First-principles data

MACE-MPA-0 (machine-learned potential) predicts that TaBiAs₂O₁₀ (Pm) has a volume of 13.6 Å³ per atom.

PET-OMat-S (machine-learned potential) predicts that CuAu-ordered GaAlAs₂ (ε_[001] = -1%, uniaxial) has a volume of 23.6 Å³ per atom.

GFN1-xTB (tight binding) predicts that Pb₃SnSeTe₃ (P4/mmm) (ε_[110] = -1%, uniaxial) has a volume of 27.6 Å³ per atom.

DFT-PBE gives GeBiTe₂ (C2/m) (remark: doubtful) a volume of 31.1 Å³ per atom.

RPBE predicts that Na₂LiSc₃S₆ (P2/m) (at 20 GPa) has a volume of 15.7 Å³ per atom.

r2SCAN+D3(BJ) predicts that Mo2Re2SSe7 (P3m1) (at 2 GPa) has a volume of 19.1 Å³ per atom.

PET-OMat-S (machine-learned potential) predicts that RuCoNi₂Al₄ (Pmmm) has a volume of 12.3 Å³ per atom.

DFT-PBE gives WMo₃ (Cmmm) a volume of 15.8 Å³ per atom.

PET-OMAD-S (machine-learned potential) predicts that NaBiO2 (C2/c) has a volume of 15.3 Å³ per atom. In experiments on NaBiO2 (C2/c), the volume is 15.60 Å³/atom (diffraction).

DFT (LDA) predicts that rutile TiO₂ has a volume of 10.1 Å³ per atom. In the lab, it shows a volume of 10.41 Å³/atom (diffraction).

DFT (r2SCAN) gives Pb₃Mg₃S₂Se₄ (P4mm) a volume of 24.7 Å³ per atom.

DFT-PBE gives Zn2STe (R3m) a volume of 25.0 Å³ per atom.

PET-OMat-S (machine-learned potential) gives RuIrCo (Imm2) (ε_[001] = -0.8%, uniaxial) a volume of 12.9 Å³ per atom.

MACE-MPA-0 (machine-learned potential) predicts that YSc2N3 (P-3m1) (-1.5% biaxial strain in the (0001) plane) has a volume of 12.3 Å³ per atom.

DFT-PBE predicts that SrRuO₃ (Imma) has a volume of 12.4 Å³ per atom. When SrRuO3 (Pnma) is measured, the volume is 12.08 Å³/atom (diffraction).

DFT-PBEsol predicts that ZnMn2Se4 (Fd-3m) (+1% uniaxial strain along [001]) has a volume of 20.5 Å³ per atom.

PET-OMAD-S (machine-learned potential) gives La2NiZnS6 (R-3) (at 1 GPa) a volume of 18.9 Å³ per atom.

MS2 gives γ-MoC a volume of 10.3 Å³ per atom.

DFT-PBE gives TaMo₅N₆ (P3m1) a volume of 12.2 Å³ per atom.

MACE-MPA-0 (machine-learned potential) predicts that KScZr₂O₆ (Amm2) (at 4 GPa) has a volume of 14.3 Å³ per atom.

DFT-PBE gives Hf4Zr3Sn (Pmm2) (-1.5% uniaxial strain along [010]) a volume of 22.6 Å³ per atom.

DFT-PBEsol predicts that YH3 (Fm-3m) (-2.4% biaxial strain in the (001) plane) has a volume of 8.3 Å³ per atom. Measurements on unstrained YH3 (P-3c1) find a volume of 9.57 Å³/atom (diffraction).

DFT-PBEsol predicts that GaAlO3 (Cm) (+2.25% biaxial strain in the (001) plane) has a volume of 10.3 Å³ per atom.

GFN1-xTB (tight binding) predicts that Ge₃Si₇ (Imm2) ((001) plane strained biaxially by +0.8%) has a volume of 22.8 Å³ per atom.